Simulation summary

crystal; space group; case; theory; remark; top zone-centre optical mode [cm^-1]; experiment
In₂Ga₄AlP₇; Imm2, No. 44; +2% [100] uniaxial strain, lateral dimensions fixed; r²SCAN; without LO-TO splitting; 441; -
HfMoS₄; R3m, No. 160; -; rVV10; without LO-TO splitting; 406; -
LiAsF₆; R-3, No. 148; -; PET-OMAD-S+D3(BJ) (machine-learned potential); without LO-TO splitting; 671; highest zone-centre phonon 712 cm⁻¹ (powder, infrared absorption)
In₇PAs₆; R3m, No. 160; under 4 GPa; CHGNet 0.3.0 (machine-learned potential); "doubtful: it relaxed to a cell whose proportions differ from the given one's by over 8%; without LO-TO splitting"; 270; -
CeCuGe; P6₃/mmc, No. 194; +1.6% biaxial strain in (0001), no Poisson relaxation; GGA-PBEsol; without LO-TO splitting; 217; -
C15 TaV₂; -; -; HSE; without LO-TO splitting; 320; -
SrSnTe₂; R-3m, No. 166; -; GGA-PBEsol; without LO-TO splitting; 134; -
NbCu₂; I4/mmm, No. 139; -; HSEsol; without LO-TO splitting; 226; -
ordered PbS₀.₅Se₀.₅; I4₁/amd, No. 141; under 2 GPa; SevenNet-l3i5 (machine-learned potential); without LO-TO splitting; 172; -
WRuAl; P3₁12, No. 151; -; GGA-PBEsol; without LO-TO splitting; 364; -
Mg₂Zn₃STe₄; R3m, No. 160; biaxial ε_∥ = +0.5%, (11-20) plane; r²SCAN; without LO-TO splitting; 357; -
SnCdSeTe; Pm, No. 6; in the SnGeSeTe lattice; SevenNet-l3i5 (machine-learned potential); without LO-TO splitting; 124; -